PBE run on CoPd (P-6m2), (11-20)-oriented surface, d_slab = 7.9 Å (remark: doubtful: it includes the strain energy of another functional's geometry) finished: surface energy γ = 1.87 J/m2
PBE run on VSe2 (P-3m1) (remark: not the ground state) finished: net magnetic moment μ = 0.22 μ_B/atom
LDA run on Hg2AsI (R3m), Cl_I, site fraction 1/7 finished: lattice constant a = 4.426 Å, unit-cell parameter c = 22.12 Å, ⟨dNN⟩ (dopant site, 4-fold coordination) = 2.901 Å, lattice volume change on a per-atom basis = -1.422 %
vdW-DF run on YCuAs2 (P4/nmm), (100)-oriented surface, d_slab = 7.7 Å (remark: doubtful: it includes the strain energy of another functional's geometry) finished: surface energy γ = 1.07 J/m2
PET-OMat-S (machine-learned potential) run on CdFe3O4 (Fmmm) (remark: not the ground state) finished: atomic volume = 13.6 A^3/atom
PBEsol run on ThSc3As4 (Pm-3m), neutral Th vacancy, 32-atom cell finished: mean density of states in a window of roughly ±0.4 eV centred on EF = 0.262 states/eV per atom
PBEsol run on C15 YRh2, V_Y^0, rhodium-rich, 24 atoms/cell finished: defect formation enthalpy ΔHf = 1.13 eV
PBE run on beta-RuP4 (P-1), (010) surface, 13.2 Å film finished: ionisation energy = 5.16 eV
PBE+D3(BJ) run on ordered W0.5Mo0.5Se2 (Cm), two-dimensional (2D) nanosheet, 1 layer thick finished: calculated VBM–CBM gap = 1.51 eV [observed: W0.5Mo0.5Se2 (monolayer, P63/mmc): optical gap = 1.65 eV (monolayer, 12 K, photoluminescence)]
optB88-vdW run on ordered Ti2CTe1.5Se0.5 (Amm2) finished: calculated VBM–CBM gap = 0.00 eV
HSE06 run on rock-salt CsCl, (001)-oriented surface, d_slab = 7.1 Å finished: electron affinity = 0.99 eV
LDA run on SrCu2S2 (I4/mmm), (100) surface, 11.2 Å film finished: surface energy γ = 1.26 J/m2
PBEsol run on W3MoSi8 (P2/m), neutral W vacancy (site 2 of 2), 24-atom cell, from the pure elements finished: defect formation enthalpy ΔHf = 3.26 eV
PBEsol run on LiMnPO4 (I-4) finished: lattice constant a = 4.828 Å, unit-cell parameter c = 7.444 Å
rVV10 run on MoSeTe (R3m) finished: directionally averaged hole effective mass (harmonic mean) = 1.064 m_e
PBE run on cubic diamond (C), (111)-oriented surface, H-passivated thin film, t = 10.3 Å finished: ionisation energy = 3.51 eV